We ran SCAN+rVV10 on ordered Mo0.5W0.5SeTe in P3m1, no. 156 and found that its calculated energy band gap is 0.9 eV.
We ran DFT-PBEsol on strontium silver oxide (SrAgO2) in C2/m, no. 12 (remark: doubtful) and found that its static dielectric constant is 19.
When intermetallic La2Cu2Zn in Immm, no. 71 is calculated with DFT (LDA), the density of states within about 0.2 eV of the Fermi energy is 0.857 states/eV per atom.
When Rb3NbSeTe3 in R3m, no. 160 (-2.4% (0001) biaxial strain) is calculated with GW (G0W0 from r2SCAN), the calculated min. direct gap is 2.573 eV.
When intermetallic CoNiCuAl3 in P3m1, no. 156 (+1.6% biaxial strain in (11-20), no Poisson relaxation) is calculated with DFT-HSE06, the calculated energy band gap is 0.0 eV.
We ran DFT-r2SCAN on ordered Sr0.5Ca0.5BiO3 in R3, no. 146 (-2.25% biaxial strain in (10-10), no Poisson relaxation) and found that its E_strain is 10.08 meV per atom and its direction-averaged in-plane stress σ_ip (positive for tension) is -5.011 GPa.
We ran DFT-PBEsol on intermetallic Ti4WIn3 in P4/mmm, no. 123 (remark: without LO-TO splitting) and found that its highest optical phonon frequency at Γ is 293 1/cm.
When intermetallic Sc3Pt2Au in P4/mmm, no. 123 is calculated with revTPSS, the density of states within about 0.2 eV of the Fermi energy is 0.628 states/eV per atom.
When cobalt silicide (Co2Si3) in P-3m1, no. 164 is calculated with DFT-PBEsol, the average volume per atom is 12 Å³/atom.
When Ga2Al4P3Bi3 in P-4m2, no. 115 is calculated with DFT-r2SCAN, the calculated density is 5.212 g/cm3, the average nearest-neighbor distance is 2.502 Å, the lattice constant a is 4.161 Å, the length of lattice vector c is 17.80 Å and the average Bi-site bond length (4 nearest neighbors) is 2.676 Å.
We ran DFT-r2SCAN on BaSr3O3 in R3m and found that its average volume per atom is 28 Å³/atom.
We ran DFT (LDA) on intermetallic MgScTa in P3m1, no. 156 and found that its density of states within about 0.2 eV of the Fermi energy is 0.684 states/eV per atom and its Fermi-surface average of v_F is 2.809 10⁵ m/s.
We ran PET-OMat-S (machine-learned potential) on NaNbO2 in R3m and found that its lowest zone-centre optic mode frequency (negative when imaginary) is 158.5 1/cm, its directionally averaged lattice thermal conductivity κ_L at room temperature is 20.88 W m⁻¹ K⁻¹, its κ_L (⊥ c, 300 K) is 27.95 W m⁻¹ K⁻¹, its lattice thermal conductivity parallel to c (300 K) is 6.748 W m⁻¹ K⁻¹ and its average lattice thermal conductivity of the isotopically pure crystal at room temperature is 20.89 W m⁻¹ K⁻¹.
We ran SevenNet-l3i5 (machine-learned potential) on ordered Al0.25Ga0.75Sb0.75As0.25 in Pm, no. 6 and found that its aggregate shear-wave velocity V_S is 1.984 km s⁻¹ and its θ_D from elastic constants is 216.4 K.
When SrInAlTe2Se2 in Pnc2, no. 30 is calculated with AM05 (remark: doubtful: it includes the strain energy of another functional's geometry), the energy of mixing ΔE_mix (reference states: SrInAlTe4 and SrInAlSe4, both in space group P4/nbm) is 17.18 meV per atom.
We ran DFT-r2SCAN on Al3NP2 in P63mc and found that its average volume per atom is 17 Å³/atom.
When HgZn4Te5 in I-4m2 is calculated with DFT-HSE06, the lattice constant a is 4.397 Å, the length of lattice vector c is 31.24 Å, the calculated density is 6.048 g/cm3, the average nearest-neighbor distance is 2.682 Å, the shortest Hg–neighbor distance in the first coordination shell is 2.813 Å and the longest Hg bond length in the first coordination shell is 2.813 Å.
We ran DFT-HSE06 on intermetallic Fe2Pd3Zn in P4/mmm, no. 123 and found that its magnetic moment is 1.2 Bohr magnetons per atom.
We ran HISS+SOC on D022 tantalum trialuminide (-1% (001) biaxial strain) and found that its density of states within about 0.2 eV of the Fermi energy is 0.101 states/eV per atom, its E_strain is 3.635 meV per atom and its direction-averaged in-plane stress σ_ip (positive for tension) is -3.839 GPa.
When titanium trisulphide in Cmcm, no. 63 is calculated with rVV10 (remark: without LO-TO splitting), the highest optical phonon frequency at Γ is 530 1/cm. Measurements on TiS3 (monoclinic, P21/m) find a highest zone-centre phonon of 556 cm⁻¹ (300 K, Raman spectroscopy).
When zirconium titanium vanadium nitride (ZrTi2VN4) in R3m, no. 160 is calculated with DFT-r2SCAN, the average volume per atom is 10 Å³/atom.
We ran DFT-HSE06 on intermetallic AuZn4 in I4/mmm, no. 139 and found that its formation enthalpy is -0.1 eV per atom.
When BSeCl in Amm2, no. 38 (+2% uniaxial strain parallel to [010]) is calculated with rVV10, the E_strain is 0.514 meV per atom and the uniaxial stress (tension positive) is 0.333 GPa.
When ordered Hg0.25Zn0.75Se0.5Te0.5 in R3m, no. 160 (+1% uniaxial strain parallel to [1-100]) is calculated with DFT-HSE06, the calculated min. direct gap is 0.450 eV, the E_strain is 0.510 meV per atom and the uniaxial stress (tension positive) is 0.593 GPa.